Calculated properties

When cubic pyrochlore calcium pyrotantalate is calculated with MS0, the V/N is 13 Å³/atom. When it is measured, the volume is 12.67 Å³/atom (diffraction).

We ran SCAN on KLiSe (P4/nmm) (at p = 1.5 GPa) and found that its V/N is 23 Å³/atom. Experiment gives KLiSe (P4/nmm) at ambient pressure a volume of 24.62 Å³/atom (diffraction).

When CoPtCu10 (C2/m) is calculated with EAM (force field), the V/N is 12 Å³/atom.

We ran r2SCAN-L on Hf6Ga2C (P4/mmm) and found that its V/N is 19 Å³/atom.

We ran PET-OMat-S (machine-learned potential) on delta-NbNi3 and found that its V/N is 12 Å³/atom. Experiment gives NbNi3 (Pmmn) a volume of 12.44 Å³/atom (diffraction).

We ran PBEsol on TiZr2Si2 (P4/mbm) and found that its V/N is 17 Å³/atom.

We ran LDA on Mg4Al (I4/m) and found that its V/N is 20 Å³/atom.

We ran LDA on α-ThSi2-type lanthanum disilicide and found that its V/N is 21 Å³/atom.

When Al2AuZn3 (R-3m) is calculated with MACE-MPA-0 (machine-learned potential), the V/N is 16 Å³/atom.

We ran PET-OMAD-S (machine-learned potential) on Ca4PbTe5 (I4/mmm) (at p = 1 GPa) and found that its V/N is 31 Å³/atom.

We ran SevenNet-l3i5 (machine-learned potential) on η-AuSn4 (Ccce) ((010) biaxial strain, ε = +1.6%) and found that its V/N is 27 Å³/atom. Measurements on unstrained AuSn4 (Aea2) find a volume of 24.84 Å³/atom (diffraction).

When rock-salt NaF (Fm-3m) (+3% biaxial strain in the (111) plane) is calculated with PET-OMat-S+D3(BJ) (machine-learned potential), the V/N is 13 Å³/atom. In the lab, unstrained NaF (Fm-3m) shows a volume of 12.44 Å³/atom (303 K, diffraction).

We ran PET-OMAD-S (machine-learned potential) on BaSr2S3 (P-3m1) and found that its V/N is 28 Å³/atom.

We ran BLYP on B3AlN2As2 (Cm) and found that its V/N is 12 Å³/atom.

When AcF2I (P-3m1) (uniaxial strain ∥ [1-100]: -0.8%) is calculated with r2SCAN+rVV10, the V/N is 24 Å³/atom.

When BeMg3S4 (P-43m) is calculated with BEEF-vdW, the V/N is 21 Å³/atom.

When BaS (P63/mmc) is calculated with PBEsol, the V/N is 31 Å³/atom. Experiment gives BaS (Fm-3m) a volume of 32.58 Å³/atom (diffraction).

We ran optB88-vdW on tetragonal yttrium disilicide ((110) biaxial strain, ε = +3%) and found that its V/N is 20 Å³/atom. In the lab, unstrained YSi2 (P6/mmm) shows a volume of 17.53 Å³/atom (diffraction).

We ran PBEsol on AlSn3Cu2 (Fmm2) and found that its V/N is 19 Å³/atom.

When HfTiO4 (hafnium titanate) (P-421m) is calculated with PBEsol, the V/N is 11 Å³/atom.

We ran PET-OMat-S (machine-learned potential) on Y3ScIr4 (P4/mmm) and found that its V/N is 19 Å³/atom.

When WRu3 (I4/mmm) is calculated with MACE-MPA-0 (machine-learned potential), the V/N is 14 Å³/atom.

When YCuIn (P-62m) is calculated with TM, the V/N is 20 Å³/atom.

When SrAg2GeS2Se2 (C2) is calculated with r²SCAN, the V/N is 24 Å³/atom.